Calculated properties

RuGa2 (space group P4/mmm) by r2SCAN-L => formation energy from the elements -0.3 eV/atom; vs measured: RuGa2 (Fddd): formation enthalpy -123 kJ/mol (powder, high-temperature direct synthesis calorimetry)
rhombohedral SnIn2Au4 (space group R-3m) by rMS-RPBEl (remark: doubtful: it includes the strain energy of another functional's geometry) => formation energy from the elements -0.1 eV/atom
tetragonal Au5Y2P2 (space group P4/mmm) by LDA (remark: doubtful: it includes the strain energy of another functional's geometry) => formation energy from the elements -0.5 eV/atom
rhombohedral In2Ge3S3Te3 (space group R3m) by MACE-MPA-0 (machine-learned potential) (remark: doubtful: it includes the strain energy of another functional's geometry) => formation energy from the elements -0.2 eV/atom
cubic Ru6Sc2C (space group Fm-3m) by GGA-PBEsol => formation energy from the elements -0.2 eV/atom
HfTaTi2O8 (space group C2/m) by r²SCAN => formation energy from the elements -3.4 eV/atom
monoclinic LiAuK2Te2 (space group C2/m) by GGA-PBEsol => formation energy from the elements -0.7 eV/atom
hexagonal CoSc3Hf3Sb2 (space group P-62m) by PET-OMat-S (machine-learned potential) => formation energy from the elements -0.6 eV/atom
trigonal Cd3BeMg2Se6 (space group P3m1) by LDA (remark: doubtful: it includes the strain energy of another functional's geometry) => formation energy from the elements -0.7 eV/atom
Zr3TaIn2C2 (space group P3m1) by WC (remark: doubtful: it includes the strain energy of another functional's geometry) => formation energy from the elements -0.7 eV/atom
monoclinic ZnCd4STe4 (space group Cm) by PET-OMAD-S (machine-learned potential) => formation energy from the elements -0.4 eV/atom
tetragonal NbSr2AlO6 (space group P4/mmm), P4/mmm ordering, 67% unlike pairs by r2SCAN+rVV10 (remark: doubtful: it includes the strain energy of another functional's geometry) => formation energy from the elements -3.4 eV/atom